Simulation summary

We ran r2SCAN on ordered In0.375Al0.625P0.125As0.875 [Pm, no. 6] and found that its theoretical smallest direct gap is 1.572 eV.
When Rh4Sb4SeS3 [R3] (+3% biaxial strain in the (0001) plane) is calculated with SCAN0, the theoretical smallest direct gap is 2.502 eV.
We ran PBEsol+D3 on Mg4BiSe2Cl [I4/mmm, no. 139] and found that its theoretical smallest direct gap is 1.452 eV.
Measurements on SnS2 (P-3m1) find a smallest direct gap of 2.88 eV (optical measurement). When SnS2 [P21/c] is calculated with GW (G₀W₀@r2SCAN), the theoretical smallest direct gap is 3.245 eV.
When gold silver fluoride (AuAgF6) [P312, no. 149] is calculated with r2SCAN50, the theoretical smallest direct gap is 3.702 eV.
Measurements on CuScS2 (P3m1) find a smallest direct gap of 2.3 eV (optical absorption). When copper scandium sulfide (CuScS2) [P-4m2, no. 115] is calculated with PBEsol, the theoretical smallest direct gap is 1.766 eV.
We ran r2SCAN on calcium lead telluride (CaPb4Te5) [I4/m, no. 87] and found that its theoretical smallest direct gap is 1.588 eV.
When ordered RuAs1.5P0.5 [Pm, no. 6] is calculated with HSE06, the theoretical smallest direct gap is 1.497 eV and the median energy of the optical transitions is 4.395 eV.
When BaSrAl2F10 [C2] (on the lattice of BaSrGa2F10) is calculated with HSE06, the theoretical smallest direct gap is 8.700 eV.
We ran sX-LDA on strontium calcium aluminum oxide (SrCaAl2O5) [Cm, no. 8] and found that its theoretical smallest direct gap is 4.611 eV and its median energy of the optical transitions is 11.56 eV.
Experimentally, unstrained MgSiAs2 (I-42d) has a band gap of 1.83 eV. When chalcopyrite MgSiAs2 [I-42d, no. 122] (+0.75% [100]/[001] shear strain) is calculated with HSE06, the theoretical smallest direct gap is 1.839 eV, the median energy of the optical transitions is 5.077 eV, the energy relative to the unstrained cell is 0.194 meV/atom and the shear stress is 0.354 GPa.
We ran evGW@r2SCAN on ordered MoS0.5SeTe0.5 [P3m1, no. 156] (+1% (0001) biaxial strain) and found that its theoretical smallest direct gap is 1.051 eV.
We ran HSE06 on Pb6SiO8 [F-43m, no. 216] and found that its theoretical smallest direct gap is 3.479 eV and its hole mass (harmonic mean over directions) is 1.630 m_e.
Experimentally, unstrained SiO2 (P42/mnm) has an optical gap of 8.75 eV (single crystal, 290 K, optical absorption threshold). We ran r2SCAN on SiO2 [I41/amd, no. 141] (uniaxial strain ε = +0.5% along [100]) and found that its theoretical smallest direct gap is 6.522 eV.
As measured, unstrained Bi2Se3 (tetradymite, R-3m) has a band gap of 0.27 eV (298 K). We ran r2SCAN on guanajuatite (Bi2Se3) (+1.5% [010]/[001] shear strain) and found that its theoretical smallest direct gap is 1.273 eV.
We ran HSE06 on delafossite LuAgO2 [R-3m] and found that its theoretical smallest direct gap is 4.417 eV.
In experiments on Li3PO4 (Pnma), the optical gap is 8.37 eV (single crystal, 78 K, optical absorption edge at K = 100 cm-1). We ran LDA on γ-Li3PO4 and found that its theoretical smallest direct gap is 5.860 eV.
When BeCdSiO4 [I-4] (on the lattice of BeCdGeO4) is calculated with HSE06, the theoretical smallest direct gap is 4.751 eV, the shear modulus (Hill average) is 58.96 GPa, the Young's modulus (Hill average) is 146.8 GPa, the elastic constant C11 is 193.8 GPa, the elastic constant C12 is 66.18 GPa and the elastic constant C13 is 66.72 GPa.
We ran HSE06 on NaLuSe2 [R-3m] (on the lattice of NaGdSe2) and found that its theoretical smallest direct gap is 3.732 eV.
In experiments on InAs (wurtzite, P63mc), the band gap is 0.48 eV (nanostructure, 10 K, polarized photocurrent spectroscopy). When wurtzite InAs [P63mc] (+4.5% shear strain between [0001] and [1-100]) is calculated with HSE06, the theoretical smallest direct gap is 0.394 eV, the energy relative to the unstrained cell is 4.899 meV/atom and the shear stress is 1.230 GPa.
We ran evGW@r2SCAN on ordered PbSr0.5Ca0.5S2 [P2/m, no. 10] and found that its theoretical smallest direct gap is 2.787 eV.
We ran HSE06@PBE on potassium lead bromide (KPbBr3) [Pnma, no. 62] and found that its theoretical smallest direct gap is 4.229 eV.
When Na2ScInCl6 [R3] (+0.75% uniaxial strain along [1-100]) is calculated with HSE06, the theoretical smallest direct gap is 3.673 eV.
When K2H2Te [C2/c, no. 15] is calculated with GW (G₀W₀@r2SCAN), the theoretical smallest direct gap is 5.260 eV.
We ran PBE0 on AgC6F5 [Cmcm] (+2.25% shear strain between [001] and [100]) and found that its theoretical smallest direct gap is 5.425 eV.
We ran HSE06 on KB3S5 [P1, no. 1] and found that its theoretical smallest direct gap is 3.639 eV.
When Bi6O8S [R-3, no. 148] (at p = 10 GPa) is calculated with HSE06, the theoretical smallest direct gap is 2.788 eV.
We ran HSE06 on beta-Y2NCl3 (uniaxially strained by +2.4% along [010], zero transverse strain) and found that its theoretical smallest direct gap is 3.789 eV.
Experimentally, unstrained AgAlS2 (chalcopyrite, I-42d) has a band gap of 3.13 eV. When silver aluminum sulfide (AgAlS2) [P3m1, no. 156] (+4.5% [1-100]/[0001] shear strain) is calculated with PBEsol, the theoretical smallest direct gap is 1.828 eV.
We ran HSE06+D3 on S [P21/c, no. 14] (uniaxial strain ε = -1.2% along [001]) and found that its theoretical smallest direct gap is 3.602 eV, its energy relative to the unstrained cell is 0.139 meV/atom and its uniaxial stress, positive in tension is -0.079 GPa.
When Ruddlesden–Popper Sr3Ti2O7 [I4/mmm, no. 139] (+1.5% equibiaxial strain in (100), other strain components zero) is calculated with r2SCAN, the theoretical smallest direct gap is 2.619 eV.
When C34H26 [P-1, no. 2] (at p = 0.5 GPa) is calculated with HSE06+D3(BJ), the theoretical smallest direct gap is 2.602 eV.